At the PET-MAD-S 1.6 (machine-learned potential) level, Al$_2$CuAg$_2$ [No. 71] (-0.5% equibiaxial strain in (001)) shows an average volume per atom of 15.4 Å³/atom.

At the rev-vdW-DF2 level, Pt$_3$S$_2$Se$_4$ [No. 164] (remark: doubtful: it includes the strain energy of another functional's geometry) shows a ΔE$_f$ of -0.38 eV/atom.

According to r²SCAN+D3(BJ), Ge3Si3N8 [Cc] (remark: doubtful: it includes the strain energy of another functional's geometry) has a ΔE$_f$ of -0.73 eV/atom.

At the PW91 level, body-centered cubic silver (remark: doubtful) shows an average DOS within approximately ±0.2 eV of the Fermi level of 0.278 states/eV per atom.

According to PET-OMat-S (machine-learned potential), Fe2PtNi [P3m1] has a lowest optical phonon frequency at Γ (imaginary shown as negative) of -67.46 1/cm.

According to r2SCAN, anti-NiAs-type niobium nitride has an average DOS within approximately ±0.2 eV of the Fermi level of 0.180 states/eV per atom and an average band velocity magnitude at E$_F$ of 4.548 10⁵ m/s.

Experiment gives BN (F-43m) a volume of 5.91 Å³/atom (diffraction). At the r²SCAN+rVV10 level, BN (boron nitride) [No. 42] shows an average volume per atom of 8.9 Å³/atom.

According to r2SCAN, SrCo3Rh4O12 [Im-3] has a maximum site-projected spin moment of 1.820 Bohr magnetons.

At the PBE level, a sheet of Ge2S3Se (remark: doubtful: the gap is so narrow that the bands may be inverted) shows an electron band mass of 0.29 m0.

In experiments on LiCuO (I4/mmm), the formation enthalpy is -391.1 kJ/mol, or -1.351 eV/atom (powder, 298 K, HCl solution calorimetry at room temperature). At the PBE level, LiCuO [Cmme] shows a ΔE$_f$ of -1.09 eV/atom.

According to TPSS, AlInSc$_2$O$_6$ [No. 187] (remark: doubtful: it includes the strain energy of another functional's geometry) has a ΔE$_f$ of -2.87 eV/atom.

At the LDA level, ScTaO4 [P-4m2] shows a ΔE$_f$ of -3.50 eV/atom.

According to rev-vdW-DF2, Al$_3$B$_5$N$_8$ [No. 38] (remark: doubtful) has a hole eff. mass (directional harmonic avg.) of 1.119 m0.

According to optB88-vdW, a sheet of CoBr2 has a magnetic moment of 0.98 μB per atom.

At the r2SCAN level, Li2LaCd [Fm-3m] shows a ΔE$_f$ of -0.12 eV/atom.

Measurements on MoS1.5Se0.5 (alloy, P63/mmc) find an optical gap of 1.79 eV (1 layer, photoluminescence). At the GFN1-xTB (tight binding) level, ordered MoS$_{1.5}$Se$_{0.5}$ [No. 156] (remark: doubtful: it relaxed to a cell whose proportions differ from the given one's by over 8%) shows a theoretical bandgap energy of 0.76 eV.

In the lab, unstrained K2Au4CdS4 (Ibam) shows a volume of 24.60 Å³/atom (diffraction). According to PET-MAD-S 1.6 (machine-learned potential), K2Au4CdS4 [Ibam] (+1.5% biaxial strain in the (010) plane) has an average volume per atom of 25.3 Å³/atom.

According to CHGNet 0.3.0 (machine-learned potential), NiCrO$_4$ (nickel chromate) [No. 63] (ε_[100] = +1%, uniaxial) has an E$_{strain}$ of 0.351 meV/atom and a uniaxial stress (tension positive) of 0.917 GPa.

According to PBEsol, WMoPb$_2$O$_8$ [No. 82] (ε_[110] = -2%, uniaxial) (remark: doubtful) has an electron band mass of 1.13 m0.

According to PBEsol, CuK$_2$P [No. 63] has a crystal density of 2.821 g/cm^3, an average nearest-neighbor distance of 2.762 Å, a unit-cell edge length a of 9.783 Å, a lattice constant b of 7.351 Å, a c-axis length of 5.656 Å and a mean distance d$_{avg}$ of the 13 nearest atoms from the K site of 3.484 Å.

At the r2SCAN level, Al$_2$LuYO$_6$ [No. 14] shows an average volume per atom of 12.1 Å³/atom.

According to PBEsol, MnLiF$_3$ [No. 148] has a magnetic moment of 0.00 μB per atom.

According to PBEsol, Ni$_2$ZnO$_4$ [No. 227] (ferromagnetic) has an average volume per atom of 9.7 Å³/atom.

According to LDA, Cu$_4$Ni$_3$ [No. 12] (ε_[010] = +1.5%, uniaxial) has a magnetic moment of 0.00 μB per atom.

At the vdW-DF level, LiAs (lithium monoarsenide) [No. 123] shows a bulk modulus B$_0$ of 49 GPa.

According to MACE-MPA-0 (machine-learned potential), CoMn$_2$Li$_2$O$_8$ [No. 12] (+1% equibiaxial strain in (001)) has an E$_{strain}$ of 1.490 meV/atom and a mean in-plane stress σ$_∥$ (positive = tensile) of 2.263 GPa.

At the PBE level, Pt4GeSi3 [Pm] (-1% biaxial strain in the (001) plane) shows a unit-cell edge length a of 5.652 Å, a lattice constant b of 3.615 Å, a c-axis length of 6.109 Å, a crystal density of 12.47 g/cm^3, an average nearest-neighbor distance of 2.444 Å and a smallest first-neighbour distance of platinum of 2.415 Å.

At the PBEsol level, Al$_3$YN$_4$ [No. 156] shows a crystal density of 3.873 g/cm^3, an average nearest-neighbor distance of 1.929 Å, a unit-cell edge length a of 3.250 Å, a c-axis length of 10.59 Å and a mean distance d$_{avg}$ of the 4 nearest atoms from the Y site of 2.167 Å.

According to PBEsol, TaNbMo4P6 [Cm] has an average volume per atom of 14.6 Å³/atom.

According to MACE-MPA-0+D3(BJ) (machine-learned potential), hexagonal-diamond germanium [No. 194] ((10$\bar{1}$0) plane strained biaxially by -2.4%, remaining dimensions unchanged) has a lowest optical phonon frequency at Γ (imaginary shown as negative) of 69.05 1/cm.

According to MS2, HgCdAsCl [No. 156] (at 0.5 GPa) has a theoretical bandgap energy of 0.00 eV.

According to PBE, Ca2Hg3Si [R-3m] has a crystal density of 8.045 g/cm^3, an average nearest-neighbor distance of 3.117 Å, a unit-cell edge length a of 5.903 Å, a c-axis length of 14.57 Å and a mean distance d$_{avg}$ of the 6 nearest atoms from the Si site of 2.966 Å.